First-principles data

Task: estimate the DFT (PBE) result for MoN$_3$TaW (space group #146) (under biaxial strain of +0.75% in the (0001) plane).
Answer: calculated energy band gap 0.00 eV

Task: estimate the r2SCAN+rVV10 result for Sn2S3Se (space group Cm) (at 6 GPa).
Answer: V/N 21.1 A^3/atom

Q: What does DFT (r2SCAN) give for AlGaN$_2$ (space group #6)?
A: The formation energy is -1.18 eV atom⁻¹.

Q: What does Vashishta (force field) give for 14H-carborundum (space group #156) (under biaxial strain of -3% in the (10$\bar{1}$0) plane)?
A: The strain energy is 26.41 meV/atom and the average of the two in-plane principal stresses (tension taken as positive) is -14.12 GPa.

Task: estimate the MACE-MPA-0 (machine-learned potential) result for beta-quartz germanium oxide.
Answer: V/N 16.8 A^3/atom
In the lab, GeO2 (P42/mnm) shows a volume of 9.20 Å³/atom (diffraction).

Task: estimate the DFT (PBEsol) result for Rh5B4 (space group P63/mmc) (-1% uniaxial strain along [11-20]) (remark: doubtful).
Answer: DOS within ~0.4 eV of E$_F$ 0.323 states/eV per atom

Task: estimate the DFT (PBE) result for AsIn$_2$N (space group #115) (remark: without LO-TO splitting).
Answer: maximum zone-center phonon frequency (no LO-TO splitting) 385 cm^-1

Task: estimate the DFT (PBEsol) result for a freestanding sheet of Bi$_2$GeS$_2$Te$_2$ (uniaxially strained in-plane by +1.6%, normal to a shortest lattice vector) (remark: doubtful).
Answer: ionization potential 5.63 eV

Q: What does MACE-MPA-0 (machine-learned potential) give for BaO$_6$Ru$_2$Sr (space group #44) (under biaxial strain of +2.4% in the (001) plane)?
A: The V/N is 13.3 A^3/atom.

Task: estimate the DFT (r2SCAN) result for Ti2CuAl (space group Cmmm) (+3.6% uniaxial strain along [100]).
Answer: lattice constant a 5.594 Å, lattice constant b 7.638 Å, c-axis length 2.850 Å, density ρ 5.081 g/cm3, mean nearest-neighbor separation 2.763 Å and minimum first-shell distance around Ti 2.763 Å

Task: estimate the DFT (LDA) result for C$_8$Si$_7$Ti (space group #156) (under biaxial strain of -1.5% in the (0001) plane).
Answer: direction-averaged hole mass m$_h$ (harmonic mean) 0.852 m_e, strain energy 8.905 meV/atom and average of the two in-plane principal stresses (tension taken as positive) -9.039 GPa

Q: What does DFT (PBE) give for N$_2$TaZr (space group #174)?
A: The V/N is 12.2 A^3/atom.